DFT results

With GLLB-SC, we obtain for CuAu-ordered GaAlN2 [P-4m2] (-1% biaxial strain in the (110) plane) a computed direct gap E<sub>g</sub>,dir of 4.329 eV.
With r²SCAN, we obtain for GeSi<sub>6</sub>Sn [Amm2] ([010] axis strained by +1.6%, remaining dimensions unchanged) a computed direct gap E<sub>g</sub>,dir of 0.503 eV.
Experiment gives unstrained C (diamond, Fd-3m) a smallest direct gap of 7.3 eV (Γ25'v to Γ15c). Calculations on cubic diamond (C) ((001) plane strained biaxially by +1.2%) with PBEsol0 yield a computed direct gap E<sub>g</sub>,dir of 7.372 eV.
With PBEsol, we obtain for MgCdPb2O4 [P4mm] (at 4 GPa) a computed direct gap E<sub>g</sub>,dir of 1.303 eV.
Calculations on BrFRb<sub>2</sub> [P4/mbm] (+1% [100] uniaxial strain) with HSE06@PBE yield a computed direct gap E<sub>g</sub>,dir of 4.637 eV.
With HSE06@PBE, we obtain for GeO<sub>8</sub>Si<sub>2</sub>Sn [P1] ((001) plane strained biaxially by +1.2%) a computed direct gap E<sub>g</sub>,dir of 5.052 eV.
Calculations on SSe<sub>7</sub>W<sub>4</sub> [P3m1] ((0001) plane strained biaxially by -1%) with rev-vdW-DF2 yield a computed direct gap E<sub>g</sub>,dir of 1.273 eV.
With rVV10, we obtain for Mg4HfTiO8 [C2/m] a computed direct gap E<sub>g</sub>,dir of 2.981 eV.
Calculations on anti-K2NiF4-type Ba<sub>4</sub>OSb<sub>2</sub> with LDA yield a computed direct gap E<sub>g</sub>,dir of 0.663 eV.
With r²SCAN, we obtain for Ba<sub>3</sub>O<sub>9</sub>SnTi<sub>2</sub> [Cmmm] (at 2.5 GPa) a computed direct gap E<sub>g</sub>,dir of 2.807 eV.
Calculations on BeSO4 [I-4] (-1% uniaxial strain along [110]) with HSE06+D3(BJ) yield a computed direct gap E<sub>g</sub>,dir of 9.240 eV.
Measurements on K0.5Bi0.5TiO3 (alloy, P4mm) find an optical gap of 3.01 eV (ceramic, direct, UV-visible). With HSEsol, we obtain for BiKO<sub>6</sub>Ti<sub>2</sub> [P4/mmm] a computed direct gap E<sub>g</sub>,dir of 3.687 eV.
With HSE06@PBE, we obtain for CSn [P6<sub>3</sub>mc] a computed direct gap E<sub>g</sub>,dir of 1.529 eV.
Calculations on Pb2Bi2Se5 [P-3m1] (+2% biaxial strain in the (0001) plane, other dimensions held) with rev-vdW-DF2 yield a computed direct gap E<sub>g</sub>,dir of 0.424 eV.
Calculations on CdTe<sub>2</sub>Zn [Pmn2<sub>1</sub>] (under biaxial strain of +2% in the (001) plane, other dimensions fixed) with PBEsol yield a computed direct gap E<sub>g</sub>,dir of 0.635 eV.
When SnSe2 (P-3m1) is measured, the smallest direct gap is 1.62 eV (optical measurement). With LDA, we obtain for 1T-SnSe2 [P-3m1] a computed direct gap E<sub>g</sub>,dir of 0.635 eV.
With LDA, we obtain for Al<sub>3</sub>BiO<sub>6</sub> [Cm] a computed direct gap E<sub>g</sub>,dir of 0.430 eV.
Calculations on BeBrI [Ima2] ((001) plane strained biaxially by -2.4%) with PBEsol yield a computed direct gap E<sub>g</sub>,dir of 4.843 eV.
With HSE06@PBE, we obtain for In2GaAlS5O [Cm, monoclinic] a computed direct gap E<sub>g</sub>,dir of 1.509 eV.
With GW (G0W0@PBE), we obtain for macedonite (O<sub>3</sub>PbTi) a computed direct gap E<sub>g</sub>,dir of 3.780 eV.
With r2SCANh, we obtain for LiO<sub>8</sub>Sb<sub>3</sub> [P2<sub>1</sub>/c] (at 6 GPa) a computed direct gap E<sub>g</sub>,dir of 2.891 eV.
With HSE06, we obtain for CdO<sub>6</sub>Sc<sub>2</sub>Sn [P-3m1] a computed direct gap E<sub>g</sub>,dir of 1.473 eV.
With r2SCANh, we obtain for Y2HfGeO7 [Cm] a computed direct gap E<sub>g</sub>,dir of 3.774 eV.
With PBEsol, we obtain for an isolated sheet of Bi<sub>2</sub>Te<sub>3</sub> (+3% uniaxial strain along the shortest lattice vector) a computed direct gap E<sub>g</sub>,dir of 1.046 eV.